Simulation summary

With PET-OMAD-S (machine-learned potential), we obtain for YGaScN3 in Cm an average volume per atom of 14.1 Å³/atom.
Calculations on CaSn2ZnO4 in P4mm with PBE+D3(BJ) (remark: doubtful) yield an average electron effective mass of 0.71 m_e.
With GGA-PBE, we obtain for barium hexafluorostannate in R-3 a ⟨d_NN⟩ of 2.078 angstrom, a lattice parameter c of 15.95 angstrom and a ⟨d_NN⟩ (Ba site, 6-fold coordination) of 2.597 angstrom.
With PBE+D3(BJ), we obtain for ScNbCl8 in P2 (remark: doubtful) an average electron effective mass of 2.93 m_e.
Calculations on GdAu4B in P6/mmm with PBE+U yield an a-axis length of 5.802 angstrom and a lattice parameter c of 7.621 angstrom.
With DFT-LDA, we obtain for Mg4SSeTe2 in P-42m an average volume per atom of 27.6 Å³/atom.
Calculations on CoNbO4 in Cmmm (at 10 gigapascals) with MS2 yield an electronic density of states near the Fermi level (within about 0.2 eV) of 0.097 states/eV per atom.
With rev-vdW-DF2, we obtain for Sn2PtS4Se2 in P-3m1 an average volume per atom of 22.3 Å³/atom.
Calculations on KLaTi2O6 in Amm2 (at 8 gigapascals) with HSEsol yield a theoretical E_gap of 3.31 eV.
Calculations on t-tellurium with PBE+SOC yield an average volume per atom of 35.3 Å³/atom. When it is measured, the volume is 33.94 Å³/atom (diffraction).
Calculations on In4AlAs2Sb3 in Cm with GGA-PBEsol yield an average volume per atom of 30.8 Å³/atom.
With GGA-PBEsol, we obtain for silver tantalate in R-3c a ΔH_f of -2.03 eV atom⁻¹.